Calculated properties

orthorhombic ordered Sn0.5Ge0.5O in Cmc21, at 1 GPa / HSE06@PBE / calculated energy band gap: 2.2 eV
La8N4S3Se3 in Pm, -2.25% biaxial strain in the (001) plane / GGA-PBEsol / hole eff. mass (directional harmonic avg.): 0.971 m_e / energy difference ΔE with respect to the unstrained lattice: 8.130 meV per atom / mean in-plane stress σ∥ (positive = tensile): -2.337 GPa
Ag3Sn in Pm-3m / GGA-PBE / volume per atom: 20 Å3/atom; vs expt.: Ag3Sn (Pmmn): volume 18.49 Å³/atom (diffraction)
δ′-NbN in P63/mmc / GGA-PBEsol / cell parameter a: 2.958 Å / length of lattice vector c: 5.504 Å / crystallographic density Dx: 8.516 g/cm3 / ⟨dNN⟩: 2.193 Å; vs expt.: a = 2.965, c = 5.535 Å (δ', hexagonal); NbN (B1 (NaCl), Fm-3m): density 8.43 g/cm³
zinc-blende BiGa in F-43m / PET-OMAD-S (machine-learned potential) / volume per atom: 32 Å3/atom
orthorhombic Ni6Cs2O7 in Pnnm / r²SCAN / highest spin moment of any atom: 1.610 Bohr magnetons
HfZrO4 in P-4m2 / GGA-PBEsol / crystallographic density Dx: 8.442 g/cm3 / ⟨dNN⟩: 2.062 Å / cell parameter a: 3.567 Å / length of lattice vector c: 5.160 Å / ⟨dNN⟩ (Zr site, 4-fold coordination): 2.066 Å
Zr2Nb2CN3 in I4/mmm, at 10 GPa / revTPSS / D(E) averaged from about 0.2 eV below to about 0.2 eV above EF: 0.354 states/eV per atom
monoclinic SnSi3CGe3 in Cm, +1.5% biaxial strain in the (010) plane / GFN1-xTB (tight binding) / D(E) averaged from about 0.2 eV below to about 0.2 eV above EF: 0.135 states/eV per atom / energy difference ΔE with respect to the unstrained lattice: 4.369 meV per atom / mean in-plane stress σ∥ (positive = tensile): 2.239 GPa
CaPbHfTiO6 in I-4 / GGA-PBE / calculated energy band gap: 2.6 eV
rhombohedral AgHV2O6 in R3 / GGA-PBE / electron band mass: 1.73 m_e
CuGaBr4 in C2/m, -0.5% uniaxial strain along [010] / PBE+D3(BJ) (remark: doubtful) / cell parameter a: 12.44 Å / ⟨ε⊥⟩: -0.002 %